LiLaTe$_{2}$ (lithium lanthanum telluride) (R$\bar{3}$m, rhombohedral)
functional: HSE06
calculated band-gap energy: 1.68 eV

wolframite-type zinc molybdate
functional: DD-r2SCANH with spin-orbit coupling
calculated band-gap energy: 4.01 eV
measured: optical gap 3.17 eV (at an unstated temperature, by optical absorption, on a powder of microcrystals)

Mg$_{4}$S$_{6}$Si (Cc, monoclinic)
functional: HSE06
calculated band-gap energy: 3.81 eV

TiRuSi (titanium ruthenium silicide) (Cm, monoclinic), no spin
functional: r2SCAN
calculated band-gap energy: 0.00 eV